Crystal; Space group; System; experiment; Functional; Remark; Result
stishovite (silicon dioxide); -; +1.5% uniaxial strain along [110]; unstrained SiO2 (P42/mnm): optical gap 8.75 eV (single crystal, 290 K, optical absorption threshold); PBE0@PBE; -; theoretical Eg^dir 8.108 eV
ZrHf₃O₈; P4̄m2; +3% biaxial strain in the (110) plane; -; DFT-PBE; -; "unit-cell edge length a 3.630 angstrom; unit-cell edge length c 10.80 angstrom; mass density 8.815 g/cm^3; avg. NN distance rNN 2.065 angstrom; shortest Zr nearest-neighbour distance 2.073 angstrom; first-shell Zr bond distance (max.) 2.073 angstrom"
c-silicon; -; -; volume 20.02 Å³/atom (298 K, diffraction); SCC-DFTB (tight binding); -; average volume per atom 20.3 Å3/atom
Nb₂ZnLi₂O₇; I4/mmm; -; -; r2SCAN+rVV10; doubtful; harmonic mean of the directional hole effective masses 2.128 m_e
Ge₃Si₃N₈; R3; -; -; PBE+D3; -; theoretical electronic band gap 2.88 eV
GaTe (gallium(II) telluride); -; two-dimensional (2D) nanosheet; -; rev-vdW-DF2; -; E_vac − E_VBM 5.40 eV
TaBSi₂; P3m1; on the lattice of TaBGe2; -; DFT-r2SCAN; without LO-TO splitting; highest-frequency Γ mode without LO–TO splitting 578 1/cm
ScAlO₃ (scandium aluminate); R32; -; -; MACE-MPA-0 (machine-learned potential); without LO-TO splitting; highest-frequency Γ mode without LO–TO splitting 730 1/cm